First-principles data

[r2SCAN+rVV10] CsGeI3 (R3m): magnetic moment = 0.00 Bohr magnetons per atom
[r2SCAN+rVV10] RbK3Pt2C4 (P21/m): density ρ = 4.45 g/cm^3, decomposition energy ΔE_d (compound minus competing phases) = 4 meV atom⁻¹, cohesive energy = 4.80 eV atom⁻¹
[r2SCAN+rVV10] Y(CO3)(OH)·H2O (Cc): density ρ = 3.19 g/cm^3, decomposition energy ΔE_d (compound minus competing phases) = 24 meV atom⁻¹, cohesive energy = 5.30 eV atom⁻¹
[PBE] Mn5O4(OH)4Br2 (Cm): formation enthalpy = -1.28 eV atom⁻¹
[r2SCAN] Sm-Au-Tl compound SmAu4Tl2 (I4/mmm): density ρ = 14.49 g/cm^3, total density of states (TDOS) at E_F = 0.36 per eV per atom
[r2SCAN+rVV10] K3NaW2Tc2O12 (I-42d): magnetic moment = 0.00 Bohr magnetons per atom
[r2SCAN+U] barium molybdenum oxide (BaMo2O4) (Cmcm): maximum local magnetic moment = 1.66 μB, magnetization = 0.00 T, energy by which FM order is favored over the best competing order = -122 meV per magnetic atom
[r2SCAN] strontium thorium tantalum oxide (SrThTa2O8) (P2): density ρ = 8.28 g/cm^3, cohesive energy = 7.34 eV atom⁻¹
[r2SCAN] Li2B4O7 (C2): formation enthalpy = -2.52 eV atom⁻¹ [measured: Li2B4O7 (I41cd): formation enthalpy = -804 kcal/mol (298 K)]
[r2SCAN] titanium manganese hydride (Ti6Mn7H3) (R32): theoretical E_g = 0.00 eV
[r2SCAN] thallium fluoride (TlF3) (I4/mcm): atomic volume = 18.7 Å³/atom [measured: TlF3 (Pnma): volume = 12.25 Å³/atom (diffraction)]
[r2SCAN] scandium manganese silicide (ScMnSi) (P-62m): formation enthalpy = -0.67 eV atom⁻¹
[PBE+D3] POF3 (P-3m1): crystal lattice energy = 38.9 kJ/mol
[r2SCAN+U+rVV10] calcium manganese oxide (CaMn2O4) (Ama2): formation enthalpy = -2.45 eV atom⁻¹
[r2SCAN] KLi(N3)2 (C2/m): formation enthalpy = -0.12 eV atom⁻¹
[r2SCAN+U] VSbO5 (Cc), element: H: theoretical energy gap E_g of the hydrogen-filled host = 1.43 eV